Calculated properties

theta-CuGa2, +4.5% equibiaxial strain in (001), other strain components zero | DFT-LDA | computed E_gap 0.00 eV
bcc In, uniaxial ε_[111] = +2%, ε_⊥ = 0 | MS2 | computed E_gap 0.00 eV; vs measured: unstrained In (I4/mmm): band gap = 0 eV (a metal, no gap)
LaLuAl2O6 (No. 164), under 3 GPa | DFT (PBEsol) | computed E_gap 3.28 eV
Zn6B2C3O3 (No. 25), under 12 GPa | DFT-LDA | computed E_gap 0.00 eV
InCuGa2O4 (No. 187) | PW91 | computed E_gap 0.00 eV
Zn3SSeTe (Imm2) | DFT (PBE) | computed E_gap 0.98 eV
2H-InAs | PBE0 | computed E_gap 0.85 eV; vs measured: InAs (wurtzite, P63mc): band gap = 0.44 eV (nanostructure, 300 K, polarized photocurrent spectroscopy)
In4Al2P3Sb3 (No. 8), under uniaxial strain of +3.6% in the [100] direction | DFT (PBE) | computed E_gap 0.00 eV
ordered Zn0.5Hg0.5S (No. 115), under uniaxial strain of +0.75% in the [100] direction | DFT (PBEsol) | computed E_gap 0.43 eV
KLiO (No. 216) | DFT (PBE) | computed E_gap 2.35 eV
α-LiAlO2 (No. 166) | HSE06@PBE | computed E_gap 8.32 eV
ordered Ge0.5Si0.5C (No. 187) | hybrid DFT (HSE06) | computed E_gap 1.11 eV
MoSeTe (No. 187) | HSE06@PBE | computed E_gap 1.07 eV
GeSiO4 (C2), +3% uniaxial strain along [001] | HSE06@PBE | computed E_gap 6.36 eV
Hf3ZrS8 (P-4m2), at 12 GPa | DFT (PBE) | computed E_gap 0.49 eV
Rb2AuAlF6 (Fm-3m) | GW (G0W0@PBEsol) | computed E_gap 4.37 eV
CoPb2TeO6 (Fm-3m) | revPBE (remark: not the ground state) | computed E_gap 0.00 eV
InGaAlN3 (No. 156) | hybrid DFT (HSE06) | computed E_gap 1.82 eV
NaSbSeTe, two-dimensional crystal, +2.4% uniaxial strain along the shortest lattice vector | DFT (PBEsol) | computed E_gap 0.35 eV
Pt3Ni3Ge2Si (Pm), -1.5% biaxial strain in the (001) plane | DFT (PBEsol) | computed E_gap 0.00 eV
Mn3Pt (No. 194), under uniaxial strain of +1.5% in the [1-100] direction | DFT (r2SCAN) | computed E_gap 0.00 eV; vs measured: unstrained Mn3Pt (cubic L1_2, Pm-3m): band gap = 0 eV (metallic, no gap)
GeBiSb3Te7 (No. 156) | HSEsol (remark: doubtful: the step to a band edge, which was taken from another method's bands, may not hold here) | computed E_gap 0.38 eV
h-ScN (P63/mmc) | r²SCAN+rVV10 | computed E_gap 0.79 eV; vs measured: ScN (Fm-3m): band gap = 0.9 eV
LaNbS4 (No. 119), under 3 GPa | DFT (PBE) | computed E_gap 0.00 eV
KScTi2O6 (No. 123) | hybrid DFT (HSE06) | computed E_gap 2.84 eV
PbPSe3 (No. 14) | DFT (PBEsol) | computed E_gap 1.59 eV; vs measured: band gap = 1.88 eV (monoclinic, indirect)
ordered W0.5Mo0.5O3 (No. 38), ε_biax = +1% in the (001) plane | HSE06@PBE | computed E_gap 2.87 eV
SrAl2SnO6 (R32) | HSE06@PBE | computed E_gap 2.23 eV
In2P3 (No. 12), in the Au2P3 lattice | TPSS | computed E_gap 0.00 eV
InAuS (No. 28) | DFT (PBEsol) | computed E_gap 0.00 eV
Na6LiAuS4 (No. 12) | PBE0 | computed E_gap 4.26 eV
Mg2CdZn3O6 (P3m1) | HSE06@PBE | computed E_gap 2.83 eV